Zn2SSe [R3m] by PET-OMat-S (machine-learned potential) => V/N 21.9 Å³ per atom
ordered Mg3PSb0.5As0.5 [#12] by DFT-PBE => V/N 24.3 Å³ per atom
Ni3Al4 [#12] by DFT-PBEsol => V/N 14.0 Å³ per atom
Sn3SiS8 [C2] by DFT-PBE => V/N 28.0 Å³ per atom
ordered Al0.625In0.125Ga0.25Te0.375Se0.625 [#6] by r²SCAN+D3(BJ) => V/N 27.8 Å³ per atom
K2TaNbO6 [P4/mmm] by DFT-PBE => V/N 13.0 Å³ per atom
Se [#152] by PBE+D3(BJ) => V/N 24.2 Å³ per atom; vs observed: volume 26.10 Å³/atom (diffraction)
NaAu2CdGe2 [#44] by PET-OMat-S (machine-learned potential) => V/N 21.2 Å³ per atom